Computed values

Calculations on CsAuHgSe2 (Cmme) with hybrid DFT (HSE06) yield a theoretical VBM–CBM gap of 2.03 eV.
With hybrid DFT (HSE06), we obtain for CV2 (P-3m1) (-1% isotropic strain within the (11-20) plane) a theoretical VBM–CBM gap of 0.00 eV. Experiment gives unstrained VC0.5 (alloy, orthorhombic, Pbcn) a band gap of 0 eV (a metal, no gap).
With GLLB-SC, we obtain for GaAlN2 (Cm) (-0.75% biaxial strain in the (100) plane) a theoretical VBM–CBM gap of 4.80 eV.
Calculations on In3Al3As4Sb2 (Cm) with B1WC yield a theoretical VBM–CBM gap of 0.66 eV.
Calculations on Ga2CS (I-42d) (on the lattice of Al2CS) with DFT-LDA yield a theoretical VBM–CBM gap of 1.56 eV.
Calculations on C5H4N2O2 (P21/m) (at 4 GPa) with r2SCAN+D3(BJ) yield a theoretical VBM–CBM gap of 2.93 eV.
Calculations on KSbI4 (C2/m) (-0.75% isotropic strain within the (100) plane) with evGW0@r2SCAN (remark: doubtful: the k-points may have missed a band edge, or a crossing of bands) yield a theoretical VBM–CBM gap of 2.91 eV.
Calculations on InGaZnO4 (R3m) (+1.5% isotropic strain within the (10-10) plane) with DD-RSH-CAM yield a theoretical VBM–CBM gap of 4.13 eV. Experimentally, unstrained InGaZnO4 (R-3m) has a band gap of 3.27 eV (powder, optical gap).
With DFT (r2SCAN), we obtain for Mo2V2C3 (R3m) a theoretical VBM–CBM gap of 0.00 eV.
Calculations on Zn2CrAl3O8 (R-3m) with M06-SX yield a theoretical VBM–CBM gap of 5.76 eV.
With DFT (r2SCAN), we obtain for ludlockite PbFe4As10O22 (remark: not the ground state) a theoretical VBM–CBM gap of 0.96 eV.
With PBEsol+DMFT, we obtain for Hf3TiO2 (C2/m) (keeping the Hf3ZrO2 lattice) a theoretical VBM–CBM gap of 0.00 eV.
With DFT (PBEsol), we obtain for MgGeAl2In2O8 (Cm) a theoretical VBM–CBM gap of 1.64 eV.
With HSEsol, we obtain for TiPdSi (Pnma) a theoretical VBM–CBM gap of 0.00 eV.
With B1WC, we obtain for Al4SiC4 (P63mc) (at 4.5 gigapascals) a theoretical VBM–CBM gap of 2.05 eV. In experiments on Al4SiC4 (hexagonal wurtzite-type Al4SiC4, P63mc) at ambient pressure, the band gap is 2.5 eV (phase modulated spectroscopic ellipsometry).
Calculations on Ti2TaMoRh2 (P4mm) with vdW-DF3-opt1 yield a theoretical VBM–CBM gap of 0.00 eV.
Calculations on C6H8Al2O4 (P-1) with r2SCAN+D3(BJ) yield a theoretical VBM–CBM gap of 3.11 eV.
Calculations on La2YIn3S6 (C2/m) (+0.75% isotropic strain within the (010) plane) with hybrid DFT (HSE06) yield a theoretical VBM–CBM gap of 2.03 eV.
Calculations on L11 PtCu (R-3m) with OFR2 yield a theoretical VBM–CBM gap of 0.00 eV.
Calculations on HfTa3Cr4 (P4/mmm) with DFT (PBEsol) yield a theoretical VBM–CBM gap of 0.00 eV.
With DFT-LDA, we obtain for NiPdZn10 (Imm2) (+2.25% uniaxial deformation along [010]) a theoretical VBM–CBM gap of 0.00 eV.
With DFT (r2SCAN), we obtain for LuScNb2Si2 (P21/m) a theoretical VBM–CBM gap of 0.00 eV.
With HSE06+D3(BJ), we obtain for Ag2SnCl6 (R-3) (-1% isotropic strain within the (0001) plane) a theoretical VBM–CBM gap of 3.27 eV.
With DFT-LDA, we obtain for CrSCl (P3m1) a theoretical VBM–CBM gap of 0.59 eV.